| crystal | space group | system | theory | result | expt. |
|---|---|---|---|---|---|
| PbAl2O4 | Ama2 | - | the RPA on formation and cohesion (on r²SCAN's orbitals) | formation energy E_f at the RPA level -2.76 eV/atom; RPA cohesive energy 5.51 eV/atom | - |
| CsAgP2O6 | P21/c | - | DD-r²SCANH with spin-orbit coupling | difference between the lowest direct and fundamental band gaps (E_dir − E_g) in DD-r2SCANH 0.00 eV | - |
| GdAg2In | Fm-3m | - | r2SCAN | magnetic moment 0.00 μB/atom | - |
| Ti5TaOs4 | P4/mmm | - | r2SCAN | bulk modulus B_0 229 GPa | - |
| ZrTiSb (zirconium titanium antimonide) | I4/mmm | - | r2SCAN | E_f -0.73 eV/atom | - |
| KMnO4 | P21/c | no spin | r²SCAN+rVV10 | bulk modulus B_0 28 GPa | - |
| SrS2 (strontium sulfide) | I4/mcm | - | HSE06 | calculated band gap E_g 2.35 eV | SrS2 (C2/c): band gap 2.47 eV (nanostructure, diffuse reflectance) |
| MgBeSe2 (magnesium beryllium selenide) | I-42d | - | r2SCAN | bulk modulus B_0 63 GPa | - |